Simulation summary

## NaAlSnTeSe3 [P1]
DFT-PBEsol results
calculated energy band gap: 1.70 eV

## ordered In0.25Ga0.75BiS [P1, #1]
r²SCAN+D3(BJ) results
cell volume per atom: 27.9 A^3/atom

## Hf2TiSiO8 [I-4m2, #119]
DFT-HSE06 results
remark: doubtful: it includes the strain energy of another functional's geometry
enthalpy of mixing ΔH_mix from the I41/amd end members HfSiO4 and HfTiO4: 9.964 meV atom⁻¹

## MnGe2I6 [C2/m]
rVV10 results
remark: without LO-TO splitting
ω_max(Γ): 165 cm⁻¹

## Cu2NiPt [P4/mmm, #123]
DFT-HSE06 results
calculated energy band gap: 0.00 eV

## Fe4Pt5 [I4/mmm]
v2-sregTM results
density of states within about 0.2 eV of the Fermi energy: 1.029 states/eV per atom
near-EF spin polarization: -58.25 %
largest on-site spin moment: 3.052 Bohr magnetons

## Fr3HF2 [P-3m1, #164]
DFT-PBEsol results
cell volume per atom: 29.5 A^3/atom

## hcp Ni [P63/mmc]
ADP (force field) results
cell volume per atom: 10.9 A^3/atom
experiment: Ni (Fm-3m): volume = 10.94 Å³/atom (293 K, diffraction)